Simulation summary

We ran PBE on the (111) surface of MgZr3 (Pm-3m) (10.2 Å film) (remark: doubtful: it includes the strain energy of another functional's geometry) and found that its E_surf is 1.48 J m⁻². As measured, HfTiO4 (orthorhombic alpha-PbO2 type, disordered, Pbcn) has a formation enthalpy of -2034 kJ/mol, or -3.513 eV/atom (powder, 298 K, oxide-melt solution calorimetry with tabulated oxide enthalpies). When ordered Hf0.5Ti0.5O2 (P21/m, #11) is calculated with PBE, the formation energy from the elements is -3.23 eV/atom. We ran MS2 on TaNb4N5 (P-6m2) (remark: doubtful: it includes the strain energy of another functional's geometry) and found that its formation energy from the elements is -1.25 eV/atom. We ran PBE on ZnZr2 (1 0 0) (I4/mmm, #139) (8.2 Å film) and found that its avg. NN distance r_NN is 2.922 Å, its film thickness measured between the outermost atomic centers is 6.917 Å and its shortest nearest-neighbor distance is 2.911 Å. When a copper substitutional on zinc in ordered Mg0.75Zn0.25O (C2/m, #12) (1 in 4) is calculated with PBE, the ΔE_sub is 2.12 eV. When a (001)-oriented slab of iron monosilicide (about 9 Å thick, with Ni for the outermost Fe) is calculated with PBEsol, the electron work function is 4.71 eV. When GaLaSb2 (C2221, #20) is calculated with PBEsol, the mean atomic volume is 26.8 Å3/atom. When a neutral arsenic antisite on the antimony site in AsGa3Sb2 (I-4m2, #119) (30-atom cell, from the pure elements) is calculated with PET-OMAD-S (machine-learned potential), the defect formation energy is -0.33 eV.